Simulation summary

Q: What does DFT (r2SCAN) give for Sn₂Ru₂Hf₃ (I4/mmm, No. 139)?
A: The calculated band gap is 0.0 eV.

Q: What does DFT (r2SCAN) give for Mg2ZnN2 (I4/mmm)?
A: The calculated band gap is 1.8 eV.

Experiment gives Bi4Si3O12 (I-43d) an optical gap of 4.35 eV (single crystal, transmission cut-off wavelength).
Task: estimate the hybrid DFT (HSE06) result for Bi₄Si₃O₁₂ (I-43d, No. 220).
Answer: calculated band gap 5.3 eV

Q: What does DFT (r2SCAN) give for Sr2SnGeTe4 (R-3m)?
A: The calculated band gap is 1.4 eV.

Task: estimate the DFT (r2SCAN) result for Zn₂Rh₄Hf (Cmmm, No. 65).
Answer: calculated band gap 0.0 eV

Task: estimate the hybrid DFT (HSE06) result for Nb₆Sc₅ZnO₂₄ (P-1, No. 2).
Answer: calculated band gap 2.1 eV

Task: estimate the G0W0 with spin-orbit coupling result for GaIn₃N₄ (I-42m, No. 121).
Answer: calculated band gap 0.7 eV

Task: estimate the r2SCAN+rVV10 result for SnZnLiSbO₆ (Pnn2, No. 34).
Answer: calculated band gap 2.7 eV